Calculated properties

trigonal LaYO3 (P3m1) was studied in GW (G₀W₀@PBEsol), where its computed band gap equals 5.79 eV.

hexagonal TlScS2 (P6_3/mmc) (biaxial ε∥ = +2%, (0001) plane) was studied in RPBE, where its computed band gap equals 1.12 eV. As measured, unstrained TlScS2 (P63/mmc) has a band gap of 1.51 eV (optical).

monoclinic TaTi3Si3Ge (Pm) (shear strain of +1.2% between the [100] and [010] directions) was studied in MS2, where its density of states within about 0.2 eV of the Fermi level equals 0.551 states/eV per atom.

orthorhombic K2Au3 (Immm) (biaxial ε∥ = +1.2%, (001) plane) was studied in r²SCAN, where its volume equals 27.5 Å³ per atom. As measured, unstrained K2Au3 (Immm) has a volume of 27.04 Å³/atom (diffraction).

rhombohedral V3GaO6 (R3) was studied in GGA-PBE, where its lattice constant a equals 5.951 Å, its lattice constant c equals 20.54 Å, its density equals 2.519 g/cm³ and its mean distance to the nearest neighbour equals 1.757 Å.

Within GGA-PBEsol, bcc Ag is found to have a density of states within about 0.2 eV of the Fermi level of 0.279 states/eV per atom, a mean Fermi velocity of 13.77 10⁵ m/s, an elastic constant C11 of 108.7 GPa, an elastic constant C12 of 119.4 GPa and an elastic constant C44 of 69.06 GPa.

Within HSE06@PBE, monoclinic Al5InAs6 (Cm) is found to have a computed band gap of 2.06 eV.

Within PET-OMAD-S (machine-learned potential), In3GaNAs3 (Pmm2) is found to have an elastic Debye temperature of 265.0 K.